Computed values

* (001)-oriented monoclinic Ni$_3$Bi$_4$ surface (space group C2/m), 16.3 Å film: DFT (PBEsol) average nearest-neighbor distance ⟨d$_{NN}$⟩ 2.609 angstrom, slab thickness d between the centres of the outermost atoms 14.69 angstrom, min. internuclear distance 2.536 angstrom
* orthorhombic In$_2$PBr (space group Pmn2$_1$): RPBE (remark: doubtful: it includes the strain energy of another functional's geometry) enthalpy of formation -0.18 eV atom⁻¹
* trigonal Al$_3$As$_2$Sb (space group P3m1), neutral antisite As on the Sb sublattice, 54-atom cell: LAK calculated maximum gap around the Fermi energy 1.425 eV, calculated energy of the lowest unoccupied state relative to the highest occupied state 1.425 eV
* monoclinic ordered Sn$_{0.5}$Si$_{0.5}$O$_2$ (space group P2), neutral interstitial Li atom, 36-atom cell, from the pure elements: MACE-MPA-0+D3(BJ) (machine-learned potential) ΔE$_f$ -3.28 eV
* In2BAlN4 (space group I-4): r2SCAN meta-GGA volume per atom 11.2 Å³/atom
* orthorhombic TaWN$_2$ (space group Pmm2), under +1% of biaxial strain in the (010) plane ({11-20} on the underlying hexagonal axes): RPBE density of states N(E) averaged over approximately E$_F$ ± 0.4 eV 0.410 states/eV per atom
* rhombohedral ordered CdS$_{0.2}$Se$_{0.4}$Te$_{0.4}$ (space group R3m), Sb substitutional on Te (site 1 of 2), 16.7% Sb: DFT (PBE) (remark: doubtful: the moment doesn't fit the electron count, so bands are partly filled on this k-mesh) total spin magnetic moment of the cell 0.556 Bohr magnetons, maximum spin magnetic moment on a single atom 0.099 Bohr magnetons
* PtNiSi2 (space group P4mm), neutral Ni-on-Pt antisite, 32-atom cell, from the pure elements: MACE-MPA-0 (machine-learned potential) ΔE$_f$ 0.34 eV
* tetragonal CeSnO$_4$ (space group I4$_1$/amd): DFT (PBE) (remark: doubtful) electron band mass 8.87 m_0
* tetragonal Cu$_{10}$Hg$_2$Sb$_4$S$_{13}$ (space group I-42m): DFT (PBEsol) cell length a 10.27 angstrom, unit-cell edge length c 10.64 angstrom
* SiO2, (100) film, about 8 Å thick, with Se for the outermost O: HSEsol (remark: doubtful: this k-mesh is coarse for a metal) WF 4.08 eV
* monoclinic ordered In$_{0.5}$Al$_{0.5}$As$_{0.875}$Sb$_{0.125}$ (space group Pm), Se substitutional on As (site 6 of 7), 1 in 14: DFT (PBE) (remark: doubtful) substitution energy 0.06 eV
* monoclinic ordered Cd$_{0.6}$Zn$_{0.4}$S (space group Cm): DFT (PBE) calculated maximum gap around the Fermi energy 1.288 eV, calculated energy of the lowest unoccupied state relative to the highest occupied state 1.288 eV
* zinc-blende GaN (space group F-43m): LAK volume per atom 11.9 Å³/atom; vs measured: GaN (P63mc): volume = 11.52 Å³/atom (diffraction)
* (010)-oriented monoclinic IrPtSi$_2$ surface (space group P2$_1$/m), 7.2 Å film: PW91 density of states N(E) averaged over approximately E$_F$ ± 0.2 eV 0.430 states/eV per atom
* wurtzite ZnSe, neutral antisite Zn on the Se sublattice, 36-atom cell, Se-rich: PET-OMat-S (machine-learned potential) ΔE$_f$ 5.39 eV
* trigonal HfZr$_2$N$_3$ (space group P-3m1), neutral vacant N site (site 2 of 4), 36-atom cell: DFT (PBE) density of states N(E) averaged over approximately E$_F$ ± 0.4 eV 0.295 states/eV per atom
* P-AuBr, 2D slab, 4 layers: rev-vdW-DF2 calculated minimum vertical band gap 1.441 eV
* tetragonal ordered Mg$_{0.6}$Zn$_{0.4}$O (space group I4/mmm), neutral antisite Zn on the Mg sublattice (site 2 of 2), 50-atom cell: r2SCAN meta-GGA calculated maximum gap around the Fermi energy 2.824 eV, calculated energy of the lowest unoccupied state relative to the highest occupied state 2.824 eV
* cubic Sr$_2$FeH$_6$ (space group Fm-3m), neutral Fe self-interstitial, 36-atom cell: r2SCAN meta-GGA (remark: doubtful: the moment doesn't fit the electron count, so bands are partly filled on this k-mesh) total spin magnetic moment of the cell 2.519 Bohr magnetons, maximum spin magnetic moment on a single atom 2.047 Bohr magnetons
* (001)-oriented orthorhombic ordered Hf$_{0.4}$Ti$_{0.6}$N surface (space group Immm), 15.3 Å film: DFT (PBE) WF 2.95 eV
* orthorhombic ScTaO$_4$ (space group Cmmm), F substitutional on O (next to 1 Sc and 2 Ta), under -3% of biaxial strain in the (100) plane ({110} on the underlying tetragonal axes), 1 in 16: DFT (PBEsol) cell length a 6.646 angstrom, b-axis length 6.724 angstrom, unit-cell edge length c 3.019 angstrom, doped-site bond distance d$_{avg}$, averaged over the 3 nearest neighbours 2.147 angstrom, change in average atomic volume -0.152 %
* ZnHgSTe (space group P3m1): DFT (PBE) volume per atom 28.2 Å³/atom
* orthorhombic FeCoNi (space group Imm2), neutral vacant Fe site, 27-atom cell: DFT-LDA (remark: doubtful) density of states N(E) averaged over approximately E$_F$ ± 0.4 eV 1.357 states/eV per atom, total spin magnetic moment of the cell 37.7 Bohr magnetons